hexagonal TiRu₂ [P6̄m2] by r2SCAN meta-GGA -> calculated band-gap energy 0.00 eV
Au3TaSSe3 [R3m] by HSE06 hybrid DFT -> calculated band-gap energy 1.24 eV
tetragonal cadmium gallate (CdGa₂O₄) [P4̄2m], (001)-plane biaxial strain: -1.2% by DFT (PBEsol) -> calculated band-gap energy 1.46 eV [experiment: unstrained CdGa2O4 (Fd-3m): band gap = 3.5 eV (powder, diffuse reflectance)]
rhombohedral Ga₅PAsSb₃ [R3m], fixed In₅PAsSb₃ cell by r2SCAN meta-GGA -> calculated band-gap energy 0.00 eV
tetragonal Ag₂SeI₄ [I4/m] by r2SCAN+D3(BJ)-ATM -> calculated band-gap energy 1.66 eV
ZrMo3Se2Te6 [P3m1] by rVV10 -> calculated band-gap energy 0.00 eV
MgCd3S4 [P-43m], -2.4% biaxial strain in the (001) plane by HSE06 hybrid DFT -> calculated band-gap energy 2.63 eV
triclinic Cu₂ZnSnS₃Se [P1] by evGW@r2SCAN -> calculated band-gap energy 0.61 eV
rhombohedral RbZn₂BO₃Cl₂ [R32] by DD-r2SCANH -> calculated band-gap energy 8.10 eV [experiment: optical gap = 6.26 eV (UV absorption)]
SrAl2GaGe [Imm2] by HISS -> calculated band-gap energy 0.00 eV
trigonal KNaCu₂Se₂ [P3̄m1] by HSE06 hybrid DFT -> calculated band-gap energy 1.22 eV
tetragonal NaLi₂F₃ [I4/mmm] by HSE06 hybrid DFT -> calculated band-gap energy 7.57 eV
anticotunnite lithium oxide, (001)-plane biaxial strain: +2.4% by r2SCAN+D3(BJ)-ATM -> calculated band-gap energy 6.52 eV [experiment: unstrained Li2O (Fm-3m): band gap = 8.0 eV]
orthorhombic Na₂PtSe₂ [Cmc2₁], under uniaxial strain of +2.4% in the [010] direction, other dimensions fixed by MN12-SX -> calculated band-gap energy 1.96 eV
rhombohedral Mg₃InAlS₆ [R3m] by B1WC -> calculated band-gap energy 1.54 eV
V4AuC2P [P-6m2], on the lattice of Ta4AuC2P by HSE06 hybrid DFT -> calculated band-gap energy 0.00 eV